Computed values

compound, symmetry, case, method, remark, volume [Å³/atom], expt.
HfTiCSi, "Pmn2_1, No. 31", +2.4% biaxial strain in the (001) plane, PET-OMAD-S (machine-learned potential), -, 13.6, -
CuPt-ordered In2PAs, -, -, PBEsol, -, 26.8, -
SiO2, P6222, +1% biaxial strain in the (10-10) plane, rigid-ion Morse (force field), -, 14.0, unstrained SiO2 (P6222): volume = 13.23 Å³/atom (diffraction)
MgSnO2, Pm, at 2.5 GPa, PBE+D3(BJ), -, 15.0, -
TaZrP2, "P3m1, No. 156", at 6 GPa, PBE, -, 20.5, -
CaCNP, "R3m, No. 160", -, revPBE, -, 21.5, -
Ba2TiSnO6, Amm2, +2.4% uniaxial strain along [100], PET-OMat-S (machine-learned potential), -, 14.3, -
Ga4P3As, "I-42m, No. 121", -, PBEsol, -, 20.7, -
L12 Ni3Mn, -, -, r²SCAN, -, 11.2, volume = 11.60 Å³/atom (diffraction)
bcc metallic lithium, -, -, r²SCAN, -, 21.1, "volume = 21.61 Å³/atom (293 K, diffraction)"
TaNb2CN2, "C2/m, No. 12", at 12 GPa, PBE, -, 10.6, -
CoNi2Al, R3m, -, EAM (force field), doubtful: it relaxed to a cell whose proportions differ from the given one's by over 8%, 12.1, -
Al2GaAs3, "I-4m2, No. 119", -, PBE+D3(BJ), -, 22.9, -
YAg5, "P6/mmm, No. 191", -, AM05, -, 19.9, -
WMoSe4, P-6m2, +1.2% biaxial strain in the (0001) plane, GFN1-xTB (tight binding), -, 19.8, -
Co2ZnAs, Fm-3m, -, MACE-MPA-0 (machine-learned potential), -, 12.2, -
LuScF6, P-3m1, -, PBEsol, -, 12.7, -
Re2MoO9, "Cmmm, No. 65", -, PBE, -, 14.9, -
FeNiB2, "I-4m2, No. 119", -2.4% biaxial strain in the (001) plane, PET-OMat-S (machine-learned potential), -, 7.8, -
Pd2GeSi, P21/m, -, PBE, -, 16.0, -
AgZn, R-3m, -, LDA, -, 14.7, AgZn (Pm-3m): volume = 15.72 Å³/atom (diffraction)
face-centered cubic cobalt metal, -, -, LDA, -, 10.0, volume = 11.17 Å³/atom (diffraction)
Ge9Si2C5, "Pm, No. 6", at 12 GPa, PBEsol, -, 13.3, -
strontium, "Im-3m, No. 229", -, PET-MAD-S 1.6 (machine-learned potential), -, 55.7, Sr (Fm-3m): volume = 56.32 Å³/atom (diffraction)